At the vdW-DF2 level, a neutral Au-on-Hf antisite defect in HfZrAu<sub>2</sub>Ge<sub>4</sub> (P4mm, No. 99) (supercell size: 32 atoms) shows a density of states N(E) averaged over approximately E<sub>F</sub> ± 0.4 eV of 0.416 states/eV per atom.
According to HSE06, hexagonal WC (P-6m2) has a density of states N(E) averaged over approximately E<sub>F</sub> ± 0.4 eV of 0.098 states/eV per atom.
At the HSEsol level, Li substituting for Zn in Sc4AuZnGa2 (R-3m) (1 in 4) shows a density of states N(E) averaged over approximately E<sub>F</sub> ± 0.4 eV of 0.433 states/eV per atom.
At the HSE06 level, rock-salt niobium carbide shows a density of states N(E) averaged over approximately E<sub>F</sub> ± 0.4 eV of 0.282 states/eV per atom.
According to PBEsol, Mn incorporated on the vanadium sublattice (site 2 of 3) in V<sub>5</sub>Cr (Cmmm, No. 65) (5% Mn substitution) has a density of states N(E) averaged over approximately E<sub>F</sub> ± 0.4 eV of 1.301 states/eV per atom.
At the LAK level, Co3Ni4Al7 (P4mm) (remark: doubtful: a missing or small moment may come from starting with too little spin, or none) shows a density of states N(E) averaged over approximately E<sub>F</sub> ± 0.4 eV of 0.469 states/eV per atom.
At the PBEsol+D3(BJ) level, Ba<sub>4</sub>CuAu<sub>2</sub> (C2/m, No. 12) shows a density of states N(E) averaged over approximately E<sub>F</sub> ± 0.4 eV of 0.782 states/eV per atom.
At the r2SCAN level, BaAu<sub>3</sub>Ge (C2/m, No. 12) shows a density of states N(E) averaged over approximately E<sub>F</sub> ± 0.4 eV of 0.362 states/eV per atom.
According to r2SCAN, In incorporated on the Ga sublattice in Ca<sub>5</sub>Ga<sub>2</sub>Al (Fmmm, No. 69) (1/8 substitution) has a density of states N(E) averaged over approximately E<sub>F</sub> ± 0.4 eV of 0.748 states/eV per atom.
According to HSE06, Pt incorporated on the Sn sublattice in NiAs-type SnCu (1/16 substitution) has a density of states N(E) averaged over approximately E<sub>F</sub> ± 0.4 eV of 0.296 states/eV per atom.
At the r2SCAN level, Hf<sub>3</sub>Co<sub>6</sub>B<sub>3</sub>SiGe<sub>2</sub> (Fmm2, No. 42) shows a density of states N(E) averaged over approximately E<sub>F</sub> ± 0.4 eV of 0.442 states/eV per atom and a ΔE<sub>mix</sub> vs. I4mm HfCo<sub>2</sub>BSi and I4mm HfCo<sub>2</sub>BGe of 3.109 meV/atom.
At the PBEsol level, MnPt<sub>5</sub>P (P4/mmm, No. 123) shows a density of states N(E) averaged over approximately E<sub>F</sub> ± 0.4 eV of 0.447 states/eV per atom, a spin polarisation in the vicinity of the Fermi level of 35.61 % and a maximum local spin moment of 3.941 Bohr magnetons. In the lab, MnPt5P (P4/mmm) shows an ordered moment of 3.051 μB (for Mn, 9 K, powder neutron diffraction).
At the LDA (VWN) level, ScCu<sub>5</sub> (P6/mmm, No. 191) shows a density of states N(E) averaged over approximately E<sub>F</sub> ± 0.4 eV of 0.597 states/eV per atom.
At the WC level, Au incorporated on the Rh sublattice in ZrRhPdNi (Pmmm, No. 47) (1/8 substitution) shows a density of states N(E) averaged over approximately E<sub>F</sub> ± 0.4 eV of 0.762 states/eV per atom and a maximum local spin moment of 0.001 Bohr magnetons.
At the HSE06 level, Cd substituting for Zr in rock-salt ZrC (Fm-3m) (12.5% Cd) shows a density of states N(E) averaged over approximately E<sub>F</sub> ± 0.4 eV of 0.238 states/eV per atom.
At the HSE12 level, a neutral native O interstitial in CaMo<sub>2</sub>O<sub>4</sub> (Cmcm, No. 63) (supercell size: 42 atoms) shows a density of states N(E) averaged over approximately E<sub>F</sub> ± 0.4 eV of 0.094 states/eV per atom.